First-principles data

| Compound | Symmetry | System | Method | Remark | Result | experimental value |
|---|---|---|---|---|---|---|
| MgSnN2 (magnesium tin nitride) | P-6m2, #187 | neutral lithium interstitial defect, 32-atom cell, from the pure elements | GGA-PBE | - | defect formation energy -0.64 eV | - |
| Pd2Si | P31m | Zn substituting for Si (site 2 of 2), 1 in 9 | r2SCAN+rVV10 | doubtful: it includes the strain energy of another functional's geometry | substitutional energy 1.28 eV | - |
| ordered In0.75Ga0.25Se | Pm, #6 | nanosheet, 1 layer | DFT-LDA | doubtful: it includes the strain energy of another functional's geometry | enthalpy of formation -0.44 eV per atom | - |
| ordered In0.25Ga0.75Se | P3m1, #156 | neutral vacant indium site, under -1% of biaxial strain in the (0001) plane, 32-atom cell | HSE06 hybrid DFT | - | total spin moment ms of the cell 1 μ_B; maximum atom-resolved spin moment 0.231 μ_B | - |
| Ti2Si3C5 | P3m1, #156 | scandium substitutional on titanium (site 1 of 2), 1 in 6 | GGA-PBEsol | doubtful | total spin moment ms of the cell 0.441 μ_B; maximum atom-resolved spin moment 0.058 μ_B | - |
| Ti2ZrSr2BaO9 | P-3m1, #164 | - | rigid-ion Morse (force field) | - | isotropic shear modulus μ (Hill approximation) 90.79 GPa; Hill-averaged Young's modulus 230.9 GPa; C11 297.5 GPa; C12 110.6 GPa; C13 99.36 GPa; C33 304.0 GPa | - |
| SnVS4 | C2/m, #12 | nanosheet, 1 layer | r2SCAN+D3(BJ) | - | magnetic moment 0.17 μB/atom | - |
| Al3InGa2As6 | P1 | - | PBEsol+D3(BJ) | doubtful: it includes the strain energy of another functional's geometry | enthalpy of formation -0.30 eV per atom | - |
| GaInPSb | Pm, #6 | - | SevenNet-0 (machine-learned potential) | - | enthalpy of formation -0.17 eV per atom | - |
| Al2In2AuCo | R-3m, #166 | (11-20) facet, 8.4 Å film | GGA-PBE | - | WF 4.24 eV | - |
| Bi2Te2Se | - | neutral tellurium on the selenium site in a sheet, under -1% of biaxial strain in its plane, 35-atom cell | DFT-LDA | - | IP 5.51 eV | - |
| wurtzite CdTe | P63mc | (10-10) surface, 7.9 Å film | PW91 | - | E_vac − E_CBM 3.95 eV | CdTe (cubic, F-43m): electron affinity 4.4 eV |
| Ta2S5 | C2/m, #12 | - | PBE+D3(BJ) | - | mean atomic volume 20.1 Å³ per atom | - |
| rock salt lead telluride | - | - | GGA-PBEsol | - | unit-cell parameter a 6.435 Å | a = 6.46 Å (cubic, 298 K) |
| Fe2As (diiron arsenide) | P4/nmm, #129 | - | GGA-PBEsol | - | average DOS within approximately ±0.2 eV of the Fermi level 0.996 states/eV per atom; spin polarisation in the vicinity of the Fermi level -73.98 %; maximum atom-resolved spin moment 2.174 μ_B | ordered moment 1.28 μB (for Fe, neutron diffraction) |
| ordered In0.2Ga0.8P | I-4, #82 | - | HSE06+D3(BJ) | - | calculated bandgap energy 2.35 eV | - |
| W2MoReS8 | - | nanosheet | GGA-PBEsol | - | mean distance to the closest neighbouring atom 2.386 Å; thickness between the outermost atoms 3.281 Å; unit-cell parameter a 6.244 Å; b 10.90 Å; average bond length from Mo to its 6 closest atoms 2.393 Å; average bond length from Re to its 6 closest atoms 2.388 Å | - |
| RbInBr4 | P21/c | (010) surface, 7.2 Å film | HSE06@PBE | - | IP 7.31 eV | - |
| Na4SiO4 | P-1 | neutral Na vacancy (site 1 of 4), 36-atom cell | PBE+D3(BJ) | - | total spin moment ms of the cell 1 μ_B; maximum atom-resolved spin moment 0.147 μ_B | - |
| ordered Hf0.8Zr0.2Se2 | P-3m1, #164 | - | rev-vdW-DF2 | - | enthalpy of formation -1.35 eV per atom | - |
| In4Al5Ni6 | R3, #146 | - | DFT-LDA | - | average DOS within approximately ±0.4 eV of the Fermi level 0.316 states/eV per atom | - |
| orthorhombic osmium diboride | - | iron substitutional on osmium, 1 in 8 | r2SCAN meta-GGA | doubtful: it includes the strain energy of another functional's geometry | substitutional energy 0.37 eV | - |
| wurtzite boron phosphide | - | - | r2SCAN meta-GGA | - | calculated direct band gap 2.935 eV | BP (F-43m): smallest direct gap 4.25 eV (film, photo- and electroreflectance) |
| ordered Hf0.5Zr0.5N | Pmmn, #59 | (100) facet, 6.3 Å film | GGA-PBEsol | - | mean distance to the closest neighbouring atom 2.129 Å; geometric slab thickness excluding atomic radii 4.651 Å; minimum interatomic distance 2.063 Å | - |
| ordered Cd0.5Zn0.5O | P4/mmm, #123 | (110) facet, 6.8 Å film | GGA-PBEsol | - | calculated bandgap energy 0.00 eV | - |
| NiZrHfP | P2_1/m, #11 | (010) facet, 5.4 Å film | GGA-PBE | - | mean distance to the closest neighbouring atom 2.458 Å; geometric slab thickness excluding atomic radii 3.790 Å; minimum interatomic distance 2.325 Å | - |
| CdHgTe2 | Pmc21 | (110) surface, 11.9 Å film | PBEsol+D3(BJ) | - | calculated bandgap energy 0.87 eV | - |
| SnMg2GeO6 | R3, #146 | - | r2SCAN meta-GGA | - | enthalpy of formation -2.31 eV per atom | - |
| Mo6Ti | P-1, #2 | - | GGA-PBEsol | - | average DOS within approximately ±0.4 eV of the Fermi level 0.629 states/eV per atom | - |
| cubic aluminum phosphide | - | (110) facet, 9.6 Å film | GGA-PBE | doubtful: it includes the strain energy of another functional's geometry | surface energy 0.91 J/m2 | - |
| Si2GeN4 | Fd-3m, #227 | - | HSE06@PBE | - | calculated bandgap energy 4.42 eV | - |
| VMnN2 | R-3m, #166 | - | GGA-PBE | - | unit-cell parameter a 2.893 Å; length of lattice vector c 14.46 Å; calculated density 6.364 g/cm^3; mean distance to the closest neighbouring atom 2.058 Å; minimum interatomic distance 2.056 Å | - |